Experiment gives TiPt8 (I4/mmm) a volume of 14.96 Å³/atom (diffraction). Calculations on TiPt8 (I4/mmm) with DFT-HSE06 yield a volume of 15.0 Å³/atom.